Simulation summary

Formula  Space group  Case  Functional  Remark  Result  expt.
B1 zirconium(III) nitride  -  -  DFT-PBEsol  -  density of electronic states g(E) within roughly 0.2 eV on either side of the Fermi level 0.329 states/eV per atom; mean Fermi velocity ⟨vF⟩ 10.30 10⁵ m/s; G_VRH 159.6 GPa; Hill-averaged Young's modulus 400.0 GPa; c11 589.2 GPa; c12 110.5 GPa  shear modulus 153 GPa (rock salt, average shear modulus), Young's modulus 510 GPa (fcc), C11 471 GPa (rock salt), C12 88 GPa (295 K, neutron scattering)
cubic Laves phase Pt2Na  -  P = 2.5 GPa  DFT-PBE  -  density of electronic states g(E) within roughly 0.2 eV on either side of the Fermi level 0.377 states/eV per atom  -
L21-AlTiNi2  -  -  PBEsol+SOC  -  density of electronic states g(E) within roughly 0.2 eV on either side of the Fermi level 0.852 states/eV per atom; mean Fermi velocity ⟨vF⟩ 2.888 10⁵ m/s  -
rhombohedral ordered Hf0.4Zr0.6C  R-3m  -1% equibiaxial strain in (10-10)  RPBE  -  density of electronic states g(E) within roughly 0.2 eV on either side of the Fermi level 0.146 states/eV per atom  -
ScAg2  I4/mmm  +0.5% uniaxial strain along [110]  DFT-PBE  -  density of electronic states g(E) within roughly 0.2 eV on either side of the Fermi level 0.428 states/eV per atom; energy relative to the unstrained structure 0.256 meV/atom; uniaxial stress σ (positive in tension) 0.741 GPa  -
TiPtIr2Si4  Pm  +3% uniaxial strain along [001]  DFT-PBEsol  -  density of electronic states g(E) within roughly 0.2 eV on either side of the Fermi level 0.457 states/eV per atom; energy relative to the unstrained structure 6.206 meV/atom; uniaxial stress σ (positive in tension) 4.242 GPa  -
WC-type niobium(III) nitride  P-6m2  -  DFT-PBE  -  density of electronic states g(E) within roughly 0.2 eV on either side of the Fermi level 0.112 states/eV per atom; ΔE relative to P63/mmc -21.99 meV/atom  -
CsCl-type AlIr  -  P = 4 GPa  optB88-vdW  doubtful  density of electronic states g(E) within roughly 0.2 eV on either side of the Fermi level 0.261 states/eV per atom  -
orthorhombic Nb2Ti2CN3  Pmmm  -  optB88-vdW  -  density of electronic states g(E) within roughly 0.2 eV on either side of the Fermi level 0.405 states/eV per atom  -
monoclinic Ni3IrGe2Si2  Pm  +3% equibiaxial strain in (001)  r²SCAN+rVV10  -  density of electronic states g(E) within roughly 0.2 eV on either side of the Fermi level 0.300 states/eV per atom  -
Pt2CoNi2Al5  C2/m  -1.6% uniaxial strain along [010]  DFT-PBEsol  -  density of electronic states g(E) within roughly 0.2 eV on either side of the Fermi level 0.435 states/eV per atom; energy relative to the unstrained structure 1.461 meV/atom; uniaxial stress σ (positive in tension) -2.061 GPa  -
orthorhombic ordered Hf0.5Ti0.5NbN2  Pmm2  -  PW91  -  density of electronic states g(E) within roughly 0.2 eV on either side of the Fermi level 0.451 states/eV per atom  -
rhombohedral intermetallic BaAu4Bi2  R-3m  -1% equibiaxial strain in (0001)  DFT-PBE  -  density of electronic states g(E) within roughly 0.2 eV on either side of the Fermi level 0.344 states/eV per atom; energy relative to the unstrained structure 1.358 meV/atom; half-trace of the in-plane stress tensor (compression negative) -0.712 GPa  -
VHfTaTe6  P3m1  -  DFT (LDA)  -  density of electronic states g(E) within roughly 0.2 eV on either side of the Fermi level 0.620 states/eV per atom; spin polarisation near the Fermi level 11.81 %; highest spin moment of any atom 0.897 Bohr magnetons  -
K2AuInI6  P4/mmm  at 6 GPa  DFT-PBE  doubtful  density of electronic states g(E) within roughly 0.2 eV on either side of the Fermi level 0.099 states/eV per atom  -
hexagonal Ba3Ge (barium germanide)  P63/mcm  -  PBE+D3(BJ)  -  density of electronic states g(E) within roughly 0.2 eV on either side of the Fermi level 1.601 states/eV per atom  -
rhombohedral ordered Si2.5Sn0.5C2  R3m  -  revTPSS  -  density of electronic states g(E) within roughly 0.2 eV on either side of the Fermi level 0.220 states/eV per atom  -
cubic intermetallic MgCu4Sn  F-43m  P = 4 GPa  revTPSS  doubtful  density of electronic states g(E) within roughly 0.2 eV on either side of the Fermi level 0.148 states/eV per atom  -
monoclinic intermetallic WMo2Ni2  C2/m  under uniaxial strain of +2% in the [100] direction, other dimensions fixed  DFT-PBE  -  density of electronic states g(E) within roughly 0.2 eV on either side of the Fermi level 0.737 states/eV per atom; energy relative to the unstrained structure 6.770 meV/atom; uniaxial stress σ (positive in tension) 7.833 GPa  -
Laves phase CsBi2  Fd-3m  -  WC  doubtful: the k-mesh, or the interpolation on it, may be too coarse  density of electronic states g(E) within roughly 0.2 eV on either side of the Fermi level 0.741 states/eV per atom  -
α-cobalt metal  P63/mmc  -  DFT (LDA)  -  density of electronic states g(E) within roughly 0.2 eV on either side of the Fermi level 0.912 states/eV per atom; mean Fermi velocity ⟨vF⟩ 3.354 10⁵ m/s; spin polarisation near the Fermi level -51.48 %; highest spin moment of any atom 1.581 Bohr magnetons  ordered moment 1.71 μB (powder, for Co)
rhombohedral intermetallic Co2AgCu2  R-3m  +2.4% equibiaxial strain in (0001), other strain components zero  PW91  -  density of electronic states g(E) within roughly 0.2 eV on either side of the Fermi level 0.596 states/eV per atom; spin polarisation near the Fermi level -49.70 %; highest spin moment of any atom 1.721 Bohr magnetons  -
rhombohedral intermetallic CoNi2Cu2  R-3m  -1.5% equibiaxial strain in (0001)  DFT-PBEsol  -  density of electronic states g(E) within roughly 0.2 eV on either side of the Fermi level 0.940 states/eV per atom; spin polarisation near the Fermi level -63.48 %; highest spin moment of any atom 1.632 Bohr magnetons; energy relative to the unstrained structure 6.951 meV/atom; half-trace of the in-plane stress tensor (compression negative) -7.107 GPa  -
trigonal SnSi2Ge3  P3m1  +3% equibiaxial strain in (0001), other strain components zero  DFT-PBE  -  density of electronic states g(E) within roughly 0.2 eV on either side of the Fermi level 0.048 states/eV per atom  -